According to r²SCAN+rVV10, ilmenite-type ZnTiO3 [R-3] has a formation energy of -2.71 eV/atom. As measured, it has a formation enthalpy of -309.1 kcal/mol (298 K).
At the r2SCAN level, hexagonal Lu2Pt3Ge [P63/mmc] shows a formation energy of -1.13 eV/atom.
At the r2SCAN level, orthorhombic Li2NpO3 [Cmmm] shows a formation energy of -2.79 eV/atom.
According to r2SCAN, cubic KAg3TiTe4 [P-43m] has a formation energy of -0.56 eV/atom.
At the r²SCANh level, Li2SiF6 [P312] shows a formation energy of -3.40 eV/atom. In experiments on Li2SiF6 (P321), the formation enthalpy is -688.1 kcal/mol (298 K).
According to r2SCAN, triclinic Li4RuOsO7 [P1] has a formation energy of -1.66 eV/atom.
At the HSE06 level, triclinic K4MnPd3F12 [P-1] shows a formation energy of -2.27 eV/atom.
According to PBE, tetragonal GeSi2O6 [I-42d] has a formation energy of -2.37 eV/atom.
At the r²SCAN+rVV10 level, orthorhombic HfPtGe [Pnma] shows a formation energy of -0.98 eV/atom.
According to r2SCAN, tetragonal Li3Pt2Au7 [P4/mmm] has a formation energy of -0.38 eV/atom.
At the r²SCAN+rVV10 level, tetragonal Tl2HgF4 [I4/mmm] shows a formation energy of -1.75 eV/atom.
At the r²SCAN+rVV10 level, tetragonal BiU2N2 [I4/mmm] shows a formation energy of -1.42 eV/atom.
According to HSE06, NaBiHf2O6 [Amm2] has a formation energy of -2.68 eV/atom.
At the r²SCAN+U level, monoclinic Rb3Ni3PtO8 [C2/m] shows a formation energy of -1.14 eV/atom.
According to r2SCAN, orthorhombic BaAu2Zn3 [Cmcm] has a formation energy of -0.49 eV/atom.
According to r2SCAN, monoclinic Pb2ScRuO6 [C2/m] has a formation energy of -1.87 eV/atom.
According to HSEsol, trigonal Cs2HfCl6 [P-3m1] has a formation energy of -2.20 eV/atom.
At the r2SCAN level, monoclinic La3SmAl2 [P21/m] shows a formation energy of -0.31 eV/atom.
According to r2SCAN, orthorhombic GdCu4Al [Cmmm] has a formation energy of -0.31 eV/atom.
According to r2SCAN, cubic KBaBiHfO6 [F-43m] has a formation energy of -2.47 eV/atom.
According to r2SCAN, hexagonal Ta5OsSi3 [P63/mcm] has a formation energy of -0.27 eV/atom.
According to r2SCAN, ScNiP [F-43m] has a formation energy of -1.14 eV/atom.
According to r2SCAN, orthorhombic LiCoO2 [Pmma] has a formation energy of -1.70 eV/atom. Experimentally, LiCoO2 (R-3m) has a formation enthalpy of -679.6 kJ/mol (powder, 300 K).
At the r²SCAN+rVV10 level, orthorhombic AgMgRhBr6 [Fdd2] shows a formation energy of -0.87 eV/atom.
At the r²SCAN+rVV10 level, cubic CoS [F-43m] shows a formation energy of -0.49 eV/atom. In the lab, CoS (P63/mmc) shows a formation enthalpy of -20.2 kcal/mol (298 K).
At the r²SCAN+rVV10 level, orthorhombic BiZnO2I [Amm2] shows a formation energy of -1.21 eV/atom.
At the vdW-DF-cx level, KCaF3 [Pm-3m] shows a formation energy of -3.53 eV/atom.
At the PBE level, tetragonal Li4Tl2BiSb [P4/mmm] shows a formation energy of -0.40 eV/atom.
According to r²SCAN+rVV10, monoclinic Sr2ScRuO6 [P21/c] has a formation energy of -2.84 eV/atom.
According to PBE, tetragonal Ag3TaSe4 [I-42m] has a formation energy of -0.33 eV/atom.
According to LDA, hexagonal RhNb3S6 [P6322] has a formation energy of -1.20 eV/atom.
According to r2SCAN, hexagonal LaPtGe [P63/mmc] has a formation energy of -1.17 eV/atom.